With r²SCAN, we obtain for LaCN2I [P2_1/m] a formation energy of -1.2 eV/atom.
Calculations on Li2YInSeS3 [Pm] with AM05 yield a formation energy of -1.3 eV/atom.
Calculations on Ag3Al2GaS6 [P31m] with PBEsol yield a formation energy of -0.6 eV/atom.
Calculations on KAgO2 (potassium silver oxide) [Pmmm] with SCAN yield a formation energy of -0.9 eV/atom.
With PBEsol, we obtain for K4Ca4BiAs3 (potassium calcium bismuth arsenide) [I4mm] a formation energy of -0.8 eV/atom.
Calculations on LaY3Se8 (lanthanum yttrium selenide) [Cm] with HSE06 yield a formation energy of -1.8 eV/atom.
With SevenNet-l3i5 (machine-learned potential), we obtain for intermetallic MgAg5 [P-62m] a formation energy of -0.1 eV/atom.
Calculations on Mo3TaSe6Te2 [P2/m] with r²SCAN (remark: doubtful: it includes the strain energy of another functional's geometry) yield a formation energy of -0.5 eV/atom.
Calculations on Bi2S2BrI [Pmm2] with r2SCAN+D3(BJ) yield a formation energy of -0.7 eV/atom.
With MACE-MPA-0 (machine-learned potential), we obtain for intermetallic TiRuAl [Cmcm] a formation energy of -0.6 eV/atom.
Calculations on half-Heusler ScPdSb [F-43m] with PBEsol yield a formation energy of -1.1 eV/atom.
Calculations on SrMg2InGe (strontium magnesium indium germanide) [I4mm] with HSE06 (remark: doubtful: it includes the strain energy of another functional's geometry) yield a formation energy of -0.4 eV/atom.
With LDA, we obtain for SrScNiAs2 (strontium scandium nickel arsenide) [I-4m2] (remark: doubtful: it includes the strain energy of another functional's geometry) a formation energy of -0.9 eV/atom.
Calculations on Ba2SiGeO6 [P2_1] with PBEsol yield a formation energy of -2.7 eV/atom.
Calculations on germanium(IV) oxide [Pnma] with r²SCAN yield a formation energy of -1.8 eV/atom. When GeO2 (phase not stated) is measured, the formation enthalpy is -129.2 kcal/mol (298 K, apparently amorphous form, calorimetry).
Calculations on SnC2N2O2 [P-1] with rev-vdW-DF2 (remark: doubtful: it includes the strain energy of another functional's geometry) yield a formation energy of -0.5 eV/atom.
Calculations on Al4AsN3 [P3m1] with PBEsol yield a formation energy of -1.0 eV/atom.
Calculations on PbCd3Se4 (lead cadmium selenide) [I-42m] with LDA yield a formation energy of -0.4 eV/atom.
With r2SCAN-L, we obtain for intermetallic Zr2Al3 [P4/m] a formation energy of -0.5 eV/atom. When Zr2Al3 (Fdd2) is measured, the formation enthalpy is -270 kJ/mol (Knudsen effusion).
Calculations on Ti3Mo2 [I4/mmm] with r2SCAN+D3(BJ) yield a formation energy of 0.0 eV/atom.
Calculations on intermetallic MgScNi4 [F-43m] with PET-OMat-S (machine-learned potential) yield a formation energy of -0.4 eV/atom.
Calculations on intermetallic SrLiBi [P-6m2] with RPA@r2SCAN yield a formation energy of -0.9 eV/atom.
With LDA, we obtain for NbWMo3 [Cmcm] (remark: doubtful: it includes the strain energy of another functional's geometry) a formation energy of -0.1 eV/atom.
With r²SCAN, we obtain for intermetallic Mg3Zr [P4/mmm] a formation energy of 0.0 eV/atom.